Compound  Space group  Theory  Remark  Formation enthalpy [eV/atom]  experiment
C54 TiSi2  Fddd  AM05  doubtful: it includes the strain energy of another functional's geometry  -0.71  formation enthalpy -170 kJ/mol (give or take 0.029, by high-temperature calorimetry)
rhombohedral Ni6RuIrGe2Si6  R3, no. 146  DFT (PBEsol)  -  -0.50  -